formula & symmetry & functional & result & measured \\
\hline
HfSnPt2Te8 & C2/m & MS1 & density of states within about 0.4 eV of the Fermi level 0.326 states/eV per atom & - \\
stannite Cu2ZnGeSe4 & I-42m & HSE06 & calculated smallest direct gap 0.882 eV & Cu2ZnGeSe4 (I-4): band gap 1.38 eV (powder, diffuse reflectance) \\